* 2H-tin(IV) sulfide, nanosheet, 4-layer: LAK calculated VBM–CBM gap 2.08 eV; vs observed: SnS2 (P-3m1): band gap 2.27 eV (monolayer)
* trigonal In$_{2}$AlP$_{2}$As (P3m1): AM05 calculated VBM–CBM gap 0.49 eV
* monoclinic Au$_{3}$CuSn$_{4}$ (100) (C2/m), 16.1 Å thick layer: PBE calculated VBM–CBM gap 0.00 eV
* tetragonal SnSiO$_{4}$ (I4$_{1}$md): HSE06@PBE calculated VBM–CBM gap 4.34 eV
* orthorhombic lithium gallium sulfide (LiGaS$_{2}$) (Pmn2$_{1}$), (100) facet, 5.7 Å thick layer: HSE06@PBE calculated VBM–CBM gap 3.26 eV; vs observed: bulk LiGaS2 (Pna21): band gap 4.15 eV
* Li10PNCl4 (Pm): rev-vdW-DF2 calculated VBM–CBM gap 1.24 eV
* thortveitite-type manganese(II) pyrovanadate: PBE+U calculated VBM–CBM gap 1.68 eV; vs observed: band gap 1.75 eV (beta, monoclinic thortveitite-like, powder, UV-vis diffuse reflectance)
* hexagonal MgCdSe$_{2}$ (10-10) (P6$_{3}$mc), 3.7 Å thick layer: HSE06@PBE calculated VBM–CBM gap 3.06 eV